Calculated properties

- rutile-type manganous fluoride: PBEsol, Reuss's bound at 300 K, on the crystal relaxed again in that bulk elastic modulus 90 GPa; vs measured: bulk modulus = 88.3 GPa (single crystal, Voigt-Reuss-Hill average of measured single-crystal constants)
- Na3Li(SO4)2·6H2O (R3c): r²SCAN+rVV10 bulk elastic modulus 37 GPa
- NaCl-type barium monoselenide: SCAN bulk elastic modulus 40 GPa; vs measured: bulk modulus = 39.6 GPa (298 K, isothermal)
- AlB2-type scandium diboride: vdW-DF2 bulk elastic modulus 179 GPa; vs measured: bulk modulus = 196 GPa (powder, high-pressure X-ray diffraction)